First-principles data

According to r²SCAN, kesterite CZGS has a directionally averaged hole effective mass (harmonic mean) of 0.472 m_e, a GH of 37.65 GPa, a VRH Young's modulus of 98.09 GPa, a second-order elastic constant C11 of 113.5 GPa and a second-order elastic constant C12 of 66.42 GPa.
According to LDA, C4H6N2Te4 (space group P-1) (at 1 GPa) has a computed E_gap of 0.72 eV.
At the PET-OMAD-S (machine-learned potential) level, B4P2AsSb (space group P3m1) shows a volume per atom of 13.6 Å3/atom.
At the rev-vdW-DF2 level, GaAl6BN8 (space group P3m1) (remark: doubtful: it includes the strain energy of another functional's geometry) shows an E_form of -1.30 eV atom⁻¹.
According to MACE-MPA-0 (machine-learned potential), LaIrCoSi2 (space group I-4m2) (remark: without LO-TO splitting) has an ω_max(Γ) of 360 1/cm.
At the r²SCAN level, GdNbO4 (space group C2/c) (+1% biaxial strain in the (001) plane) shows a net magnetic moment μ of 1.17 μB/atom.
At the GGA-PBEsol level, Gd2SbO2 (space group I4/mmm) shows a N(E) within ~0.2 eV of EF of 0.146 states/eV per atom, an electron spin polarization in an energy window around EF of -6.55 % and a largest atomic spin magnetic moment of 6.769 μ_B.
At the PBEsol+DMFT level, YRu2Cu3 (space group P6/mmm) shows a computed E_gap of 0.00 eV.
At the HSE level, Cr6WSi (space group Pm-3) shows a bulk modulus of 281 GPa.
According to rVV10, C9H7N3OS (space group P-1) has a computed E_gap of 2.10 eV.
According to GFN1-xTB (tight binding), 3R-tungsten disulphide (space group R3m) (remark: doubtful: it relaxed to a cell whose proportions differ from the given one's by over 8%) has a volume per atom of 16.9 Å3/atom. Experimentally, WS2 (R3m) has a volume of 17.74 Å³/atom (diffraction).
At the LDA level, CO2 (space group C2/c) shows a computed E_gap of 6.21 eV.
According to HSE, In2GaAlN4 (space group Imm2) has a computed minimum direct energy gap of 1.713 eV.
According to r²SCAN, AgCu2Al (space group P4/mmm) has a N(E) within ~0.2 eV of EF of 0.266 states/eV per atom, an average Fermi velocity of 11.36 10⁵ m/s, a GH of 37.72 GPa, a VRH Young's modulus of 103.5 GPa, a second-order elastic constant C11 of 176.3 GPa and a second-order elastic constant C12 of 94.11 GPa.
At the r2SCAN+D3(BJ)-ATM level, C13H10N4O5 (space group C2) (at 2 GPa) shows a volume per atom of 8.8 Å3/atom. Experiment gives C13H10N4O5 (C2) at ambient pressure a volume of 9.89 Å³/atom (120 K, diffraction).
According to revTPSS, BaP3 (space group P21/c) (remark: doubtful) has a me* of 0.76 m_e.